First-principles data

When a B19′ NiTi(010) slab (11.9 Å thick film) is calculated with DFT-PBEsol, the surface energy is 2.4 J/m².
When Sn(Sb) in trigonal InAlAsSb (space group P3m1) (substitution level 1/9) is calculated with DFT (LDA), the lattice constant a is 4.237 Å, the lattice constant c is 7.136 Å, the mean distance from the doped site to its 4 nearest neighbours is 2.669 Å and the change in volume per atom is -0.404 %.
When a neutral Cu interstitial in trigonal Se (space group P3221) (27-atom cell, from the pure elements) is calculated with r2SCAN+rVV10 (remark: doubtful: it includes the strain energy of another functional's geometry), the defect formation energy is 1.3 eV.
We ran DFT-PBEsol on cubic Mn4N (space group Pm-3m) and found that its lattice constant a is 3.685 Å. In experiments on it, a = 3.872 Å (ε, cubic perovskite type, 293 K, X-ray diffraction).
We ran DFT-PBE on a tetragonal Ga2AlSb3(100) slab (space group I-4m2) (6.6 Å thick film) and found that its ionization potential is 4.7 eV.
When a tetragonal ordered Mg0.5Zn0.5F2(100) slab (space group P-421m) (9.5 Å thick film) is calculated with DFT (LDA), the ionization potential is 9.4 eV.
When a neutral Ta vacancy (next to 4 S and 3 Se) in PdTa2S3Se3 (space group Cm) (27-atom cell, from the pure elements) is calculated with r2SCAN+D3(BJ), the defect formation energy is 6.4 eV.
When an orthorhombic Ta2O5(010) slab (space group Cmmm) (19.3 Å thick film) is calculated with DFT-r2SCAN (remark: doubtful: it includes the strain energy of another functional's geometry), the surface energy is 0.8 J/m².
When cubic InN is calculated with revPBE, the volume is 17 Å³ per atom. In the lab, InN (P63mc) shows a volume of 15.39 Å³/atom (diffraction).
We ran DFT-PBE on the (001) surface of NbPSe (space group Immm) (18.6 Å film) (remark: doubtful: it includes the strain energy of another functional's geometry) and found that its surface energy is 0.9 J/m².
We ran DFT-PBEsol on monoclinic ordered Hf0.5Ti0.5 (space group C2/m) and found that its density of states within about 0.4 eV of the Fermi level is 1.156 states/eV per atom, its Drude plasma energy (mean over directions) is 3.851 eV, its resistivity times mean free path, ρλ (mean over directions) is 11.86 10⁻¹⁶ Ω m² and its energy of mixing from Hf and Ti in the P63/mmc structure is 36.72 meV/atom.
When a tetragonal IrRhAl2(110) slab (space group P4/mmm) (4.2 Å thick film) is calculated with PET-MAD-S 1.6 (machine-learned potential), the surface energy is 2.2 J/m².